Simulation summary

cubic perovskite CsPbI3; PBE; Voigt–Reuss–Hill shear modulus 6.93 GPa; Hill-averaged Young's modulus 17.98 GPa; C11 34.99 GPa; C12 4.62 GPa; C44 3.85 GPa
PbSi5C3Ge3 (P3m1); PET-OMat-S (machine-learned potential); Voigt–Reuss–Hill shear modulus 51.23 GPa; Hill-averaged Young's modulus 129.5 GPa; C11 147.5 GPa; C12 53.55 GPa; C13 54.40 GPa; C33 212.2 GPa
CaY2SnS6 (P-6m2, no. 187); PET-OMat-S (machine-learned potential); Voigt–Reuss–Hill shear modulus 7.15 GPa; Hill-averaged Young's modulus 20.59 GPa; C11 69.61 GPa; C12 68.90 GPa; C13 46.04 GPa; C33 60.58 GPa
wurtzite MgO (P6_3mc, no. 186); PET-OMAD-S (machine-learned potential); Voigt–Reuss–Hill shear modulus 41.46 GPa; Hill-averaged Young's modulus 111.0 GPa; C11 192.1 GPa; C12 106.2 GPa; C13 96.96 GPa; C33 111.0 GPa [expt.: MgO (Fm-3m): Young's modulus 310 GPa (at room temperature, on a single crystal); MgO (periclase, Fm-3m): shear modulus 131 GPa (298 K, VRH aggregate from single-crystal moduli)]
MgHgSe2 (P-4m2, no. 115); PET-OMAD-S (machine-learned potential); Voigt–Reuss–Hill shear modulus 13.33 GPa; Hill-averaged Young's modulus 36.58 GPa; C11 71.33 GPa; C12 32.01 GPa; C13 42.34 GPa; C33 53.21 GPa
cubic GeTiO3; PBEsol; Voigt–Reuss–Hill shear modulus 88.71 GPa; Hill-averaged Young's modulus 231.3 GPa; C11 344.1 GPa; C12 123.0 GPa; C44 76.53 GPa
ScGa2AlO6 (R3, no. 146), R3-ordered, unlike-pair fraction 54%; SevenNet-l3i5 (machine-learned potential); Voigt–Reuss–Hill shear modulus 84.61 GPa; Hill-averaged Young's modulus 221.3 GPa; C11 337.3 GPa; C12 159.2 GPa; C13 111.5 GPa; C33 299.4 GPa
RuP2 (Pnnm), on the lattice of FeP2; PET-MAD-S 1.6+D3(BJ) (machine-learned potential); Voigt–Reuss–Hill shear modulus 202.1 GPa; Hill-averaged Young's modulus 523.9 GPa; Poisson's ratio (Voigt–Reuss–Hill average) 0.296; polycrystalline longitudinal sound velocity 9.762 km s⁻¹; isotropic aggregate VS 5.254 km s⁻¹; Debye temperature ΘD from the average sound velocity 756.0 K
GaAlAsSb (P3m1, no. 156); r²SCAN; Voigt–Reuss–Hill shear modulus 38.99 GPa; Hill-averaged Young's modulus 97.14 GPa; C11 122.8 GPa; C12 41.45 GPa; C13 26.79 GPa
Ru2CoPdSi8 (P4mm); MACE-MPA-0 (machine-learned potential); Voigt–Reuss–Hill shear modulus 35.69 GPa; Hill-averaged Young's modulus 99.88 GPa; C11 180.2 GPa; C12 144.1 GPa; C13 159.3 GPa; C33 228.8 GPa
rock-salt PbTe (Fm-3m, no. 225); LDA; Voigt–Reuss–Hill shear modulus 30.35 GPa; Hill-averaged Young's modulus 76.17 GPa; C11 144.6 GPa; C12 5.43 GPa; C44 16.08 GPa [expt.: shear modulus 21.1 GPa (300 K, ultrasonic pulse-echo), Young's modulus 54.1 GPa (rock salt, ultrasonic sound velocity), C11 107.2 GPa (single crystal, 298 K, adiabatic), C12 7 GPa (single crystal, 300 K), C44 13.22 GPa (altaite, 298 K)]
ReO3-type WO3; LDA; Voigt–Reuss–Hill shear modulus 135.4 GPa; Hill-averaged Young's modulus 346.3 GPa; C11 684.0 GPa; C12 48.99 GPa; C44 70.09 GPa
NaLiCu2Se2 (P4mm, no. 99); PET-OMat-S (machine-learned potential); Voigt–Reuss–Hill shear modulus 16.42 GPa; Hill-averaged Young's modulus 41.80 GPa; C11 89.38 GPa; C12 12.38 GPa; C13 23.46 GPa; C33 25.59 GPa
InGaNSb (Pmm2); MACE-MPA-0 (machine-learned potential) (remark: doubtful: it relaxed to a cell whose proportions differ from the given one's by over 8%); Voigt–Reuss–Hill shear modulus 13.36 GPa; Hill-averaged Young's modulus 37.19 GPa
ZrSiSe (P4/nmm, no. 129), keeping the ZrSiS lattice; MACE-MPA-0 (machine-learned potential); Voigt–Reuss–Hill shear modulus 117.4 GPa; Hill-averaged Young's modulus 296.8 GPa; C11 352.6 GPa; C12 162.8 GPa; C13 133.6 GPa; C33 327.5 GPa
K (Im-3m); PET-OMat-S (machine-learned potential); Voigt–Reuss–Hill shear modulus 1.68 GPa; Hill-averaged Young's modulus 4.40 GPa; C11 5.25 GPa; C12 3.30 GPa; C44 2.41 GPa; Poisson's ratio (Voigt–Reuss–Hill average) 0.314 [expt.: shear modulus 1.3 GPa (bcc), Young's modulus 3.6 GPa (bcc), C11 3.71 GPa (single crystal, 298 K), C12 3.14 GPa (bcc, single crystal, 298 K), C44 1.88 GPa (bcc, single crystal, 295 K, adiabatic), Poisson's ratio 0.35 (bcc)]
rhombohedral Sb2Se3 (R-3m); PET-OMat-S+D3(BJ) (machine-learned potential); Voigt–Reuss–Hill shear modulus 19.87 GPa; Hill-averaged Young's modulus 51.22 GPa; C11 80.50 GPa; C12 27.67 GPa; C13 28.33 GPa; C33 46.97 GPa
MgCdHF3 (Cmcm, no. 63); SevenNet-0 (machine-learned potential); Voigt–Reuss–Hill shear modulus 28.32 GPa; Hill-averaged Young's modulus 73.99 GPa; Poisson's ratio (Voigt–Reuss–Hill average) 0.306; polycrystalline longitudinal sound velocity 5.060 km s⁻¹; isotropic aggregate VS 2.674 km s⁻¹; Debye temperature ΘD from the average sound velocity 372.8 K
In2GaAs3 (I-4m2, no. 119); MACE-MPA-0 (machine-learned potential); Voigt–Reuss–Hill shear modulus 23.02 GPa; Hill-averaged Young's modulus 60.49 GPa; C11 91.27 GPa; C12 24.45 GPa; C13 46.20 GPa; C33 71.42 GPa
zinc-blende AlP (F-43m, no. 216); AM05; Voigt–Reuss–Hill shear modulus 46.03 GPa; Hill-averaged Young's modulus 116.9 GPa; C11 126.2 GPa; C12 63.84 GPa; C44 59.74 GPa
InTe (P6_3/mmc, no. 194); rev-vdW-DF2; Voigt–Reuss–Hill shear modulus 11.81 GPa; Hill-averaged Young's modulus 29.91 GPa; C11 50.05 GPa; C12 15.56 GPa; C13 9.60 GPa
HfNiSi2 (P4/mmm, no. 123); PET-OMat-S (machine-learned potential); Voigt–Reuss–Hill shear modulus 54.01 GPa; Hill-averaged Young's modulus 142.8 GPa; C11 182.1 GPa; C12 117.5 GPa; C13 96.49 GPa; C33 222.1 GPa
In2GaAlP4 (P-4m2, no. 115); PET-OMat-S+D3(BJ) (machine-learned potential); Voigt–Reuss–Hill shear modulus 36.78 GPa; Hill-averaged Young's modulus 94.71 GPa; C11 131.7 GPa; C12 32.81 GPa; C13 58.32 GPa; C33 106.7 GPa
Li2TaNbO6 (P4/m, no. 83); PET-OMat-S (machine-learned potential); Voigt–Reuss–Hill shear modulus 97.06 GPa; Hill-averaged Young's modulus 238.0 GPa; C11 235.3 GPa; C12 104.8 GPa; C13 46.15 GPa; C33 465.2 GPa